Task: estimate the r2SCAN result for C2 In1 Ti3 [P63/mmc].
Answer: average volume per atom 13 Å³/atom

Task: estimate the r²SCAN+rVV10 result for Au6 Rb3 Se5 Tl1 [P31m].
Answer: E_f -0.5 eV/atom

Task: estimate the r2SCAN result for Ga1 Li1 O1 Sc2 [P4/mmm].
Answer: total magnetic moment per atom 0.0 μB/atom

Q: What does HSE06 give for Se4 Sn1 Tl2 Zn1 [I-42m]?
A: The total magnetic moment per atom is 0.0 μB/atom.

Task: estimate the r2SCAN result for Ag1 Al5 Sc1 [P4/mmm].
Answer: lowest formation energy of an AB + BA antisite defect pair 0.47 eV

Q: What does r2SCAN give for Fe3 Mn1 Zr2 [R-3m]?
A: The mass per unit volume is 7.41 g/cc, the decomposition energy ΔEd (compound minus competing phases) is 6 meV/atom, the cohesive energy is 4.95 eV/atom and the total DOS at the Fermi energy is 0.33 per eV per atom.

Task: estimate the r2SCAN result for a neutral Pt vacancy in TbPt2In [P63/mmc] (remark: 4f moments left out).
Answer: change in net spin moment caused by a single vacancy 0.00 Bohr magnetons

Q: What does r2SCAN give for Zr4Re3 [P6/mmm]?
A: The bulk modulus K is 183 GPa.

Task: estimate the r2SCAN result for a neutral vacancy on the In sublattice in Co2 In1 Y6 [Immm] (under indium-rich conditions).
Answer: formation energy E_f 2.0 eV

Q: What does r²SCAN, against HSE06's band edges give for Ge on S's site in CdZnS2 [P-4m2]?
A: The defect donor level below the conduction band edge is 1.74 eV, the acceptor level above the VBM is 1.69 eV and the distance of the deepest charge transition level from the closer band edge is 0.85 eV.

Task: estimate the r²SCAN+rVV10 result for Cu1 In3 Se5 [P1].
Answer: mass per unit volume 5.54 g/cc, decomposition energy ΔEd (compound minus competing phases) 5 meV/atom and cohesive energy 3.44 eV/atom

Task: estimate the r2SCAN result for Ba3AlO5 [I4/mcm].
Answer: total magnetic moment per atom 0.1 μB/atom

Task: estimate the r²SCAN+rVV10 result for the Nb5 Se2 (001) surface [I4/mmm].
Answer: surface energy 0.3 J m-2

Task: estimate the r2SCAN result for Y2O3 (yttrium oxide) [R-3c].
Answer: E_f -3.8 eV/atom
Measurements on Y2O3 (cubic, Ia-3) find a formation enthalpy of -1905 kJ/mol (thermochemical tables).

Q: What does r2SCAN give for the (2-1-16) surface of GdAg3Se3 [R-3]?
A: The surface energy is 0.3 J m-2.

Task: estimate the r2SCAN result for Ca12 F12 O11 Se1 [P1].
Answer: E_f -3.1 eV/atom